rock-salt EuS in Fm-3m / optB88-vdW / elastic constant C33: 150 GPa / elastic constant C44: 28.4 GPa / elastic constant C66: 28.4 GPa; vs observed: C44 27 GPa (ultrasonic velocity)
Cs2Ge3MgSe8 in P2_12_12_1 / LAK / volume: 33.1 Å³/atom; vs observed: volume 30.95 Å³/atom (293 K, diffraction)
O2Sr in I4/mmm / MS2 / energy of formation: -2.01 eV/atom; vs observed: formation enthalpy -153.6 kcal/mol (298 K)
BaO9Te4 in C2/c / HSEsol / electronic permittivity: 3.94
zinc-blende GaP in F-43m / PBE0 / computed least direct gap: 3.39 eV; vs observed: smallest direct gap 2.88 eV (0 K)
Ba2GdNbO6 double perovskite in I4/m / revPBE+D3 / computed band gap: 2.95 eV
As2Cd4I3 in Pa-3 / DFT-HSE06 / volume: 31.9 Å³/atom; vs observed: volume 30.46 Å³/atom (diffraction)
CaZn2 in Imma / PBE0 / lattice constant a: 4.624 Å / lattice constant b: 7.395 Å / lattice constant c: 7.579 Å; vs observed: a = 4.591, b = 7.337, c = 7.667 Å (on the paper's own axes)
CdI6Tl4 in P4/mnc / HSE06+D3 / volume: 35.2 Å³/atom; vs observed: volume 37.19 Å³/atom (293 K, diffraction)
B6ClK3O10 in R3m / vdW-DF-cx / volume: 13.0 Å³/atom; vs observed: volume 12.99 Å³/atom (296 K, diffraction)
red bronze KMo3O9, on the r2SCAN structure / G0W0 from HSE06 / computed band gap: 1.55 eV
B19 TiPt in Pmma / DFT-HSE06 / energy of formation: -1.04 eV/atom